Zintl phase NaTl: calculated and measured properties

### Formation energy
| source | value | notes |
|---|---|---|
| r2SCAN | -0.166 eV/atom | calculated |
| PBE+D3(BJ) | -0.141 eV/atom | calculated |
| PET-OMat-S (machine-learned potential) | -0.123 eV/atom | calculated |
| PBE | -0.118 eV/atom | calculated |
| r2SCAN+SOC | -0.208 eV/atom | calculated |
| SevenNet-l3i5 (machine-learned potential) | -0.131 eV/atom | calculated |
| PBEsol | -0.136 eV/atom | calculated |
| PET-MAD-S 1.6 (machine-learned potential) | -0.186 eV/atom | calculated |
| expt. | -9 kcal/mol, or -0.195 eV/atom | formation enthalpy, 298 K |
| expt. | -37.65 kJ/mol, or -0.1951 eV/atom | formation enthalpy, quoted from Kubaschewski |

### Lattice constant a
| source | value | notes |
|---|---|---|
| PBE | 7.682 Å | calculated |
| PBEsol | 7.479 Å | calculated |
| expt. | 7.488 Å | 289 K, X-ray diffraction |
| expt. | 7.448 Å | B32 |

### Volume
| source | value | notes |
|---|---|---|
| r2SCAN+SOC | 25.89 Å³/atom | calculated |
| SevenNet-l3i5 (machine-learned potential) | 28.33 Å³/atom | calculated |
| LDA | 24.49 Å³/atom | calculated |
| PET-MAD-S 1.6 (machine-learned potential) | 26.27 Å³/atom | calculated |
| PBEsol | 26.15 Å³/atom | calculated |
| PBE+D3(BJ) | 25.98 Å³/atom | calculated |
| optB86b-vdW | 26.77 Å³/atom | calculated |
| r2SCAN | 26.25 Å³/atom | calculated |
| PBE | 28.33 Å³/atom | calculated |
| PBE+D4 | 27.46 Å³/atom | calculated |
| PET-OMat-S (machine-learned potential) | 28.04 Å³/atom | calculated |
| expt. | 25.97 Å³/atom | diffraction |